1. Rb4NaLiB2P4 (Cm): WC ΔHf -0.39 eV per atom
2. Mg2Co2Si (P4/mbm): HSE06 ΔHf 0.02 eV per atom
3. ZrPd2NiSi4 (Pm): OFR2 (remark: doubtful: it includes the strain energy of another functional's geometry) ΔHf -0.47 eV per atom
4. Ga8P7Sb (I-42m): r2SCAN ΔHf -0.45 eV per atom
5. SnGeSeTe3 (Cmc21): LDA (remark: doubtful: it includes the strain energy of another functional's geometry) ΔHf -0.09 eV per atom
6. Li4Ga4Se7Te (P3m1): r²SCAN+D3(BJ) ΔHf -0.60 eV per atom
7. Ni3Fe2Co3 (Pm): PBEsol (remark: doubtful: the run may have ended in a false, metastable or unconverged electronic or spin state) ΔHf 0.05 eV per atom
8. FeMoSe4 (P2/c): BEEF-vdW ΔHf -0.22 eV per atom
9. LaCoRhPt3 (Imma): vdW-DF-cx (remark: not the ground state; doubtful: it includes the strain energy of another functional's geometry) ΔHf -0.51 eV per atom
10. ZrPd2In5 (I4/mmm): rMS-RPBEl (remark: doubtful: it includes the strain energy of another functional's geometry) ΔHf -0.42 eV per atom
11. HfCu4Zn (F-43m): MS-PBEl (remark: doubtful: it includes the strain energy of another functional's geometry) ΔHf -0.19 eV per atom
12. Al2B6P2Sb5As (Cm): r2SCAN ΔHf 0.26 eV per atom
13. TlPtF3 (Pm-3m): BLYP ΔHf -1.34 eV per atom
14. CsMg3ZnSbAs2 (Pmm2): PET-OMat-S (machine-learned potential) ΔHf -0.50 eV per atom
15. CH2N4 (P1): LDA (remark: doubtful: it includes the strain energy of another functional's geometry) ΔHf -0.08 eV per atom; vs observed: formation enthalpy = 237.1 kJ/mol, or 0.3511 eV/atom (quoted from the NIST WebBook)
16. TiMnIrRu (P42/mmc): r2SCAN ΔHf -0.66 eV per atom
17. ZrAlMoN3 (I4mm): PBEsol ΔHf -1.15 eV per atom
18. W2Sn2S5Se3 (P3m1): HSE06 (remark: doubtful: it includes the strain energy of another functional's geometry) ΔHf -0.29 eV per atom
19. Fe7Pb (I4/mmm): RPA@PBEsol (remark: doubtful: it includes the strain energy of another functional's geometry) ΔHf 0.14 eV per atom
20. Ti2V3Rh (R-3m): r2SCAN ΔHf -0.31 eV per atom
21. SbAsTe3 (P21/m): optB88-vdW (remark: doubtful: it includes the strain energy of another functional's geometry) ΔHf 0.00 eV per atom
22. Ca2ScSbO6 (P4/mmm): PBEsol ΔHf -2.63 eV per atom
23. Nb2MoNi (P4/mmm): RPA@PBEsol (remark: doubtful: it includes the strain energy of another functional's geometry) ΔHf -0.07 eV per atom
24. K2LiAgPbO4 (Cm): RPA@r²SCAN ΔHf -1.20 eV per atom
25. Al6BSb7 (R3m): PBEsol ΔHf 0.05 eV per atom
26. ZnNi5 (Cmmm): PBEsol ΔHf -0.08 eV per atom
27. MgGe2I6 (C2/m): r²SCAN+rVV10 ΔHf -0.87 eV per atom
28. Ba2Au6Tl5Pb (Pm): PBEsol ΔHf -0.33 eV per atom
29. MgAl2SnO6 (P-3m1): RPA@r²SCAN ΔHf -2.72 eV per atom
30. MgCdHg2S4 (Pmm2): r2SCAN ΔHf -0.70 eV per atom
31. MoPtSe2Te2 (P-3m1): HSE06 (remark: doubtful: it includes the strain energy of another functional's geometry) ΔHf -0.27 eV per atom
32. Rh2Cu4Al9 (P-3m1): SevenNet-0 (machine-learned potential) ΔHf -0.47 eV per atom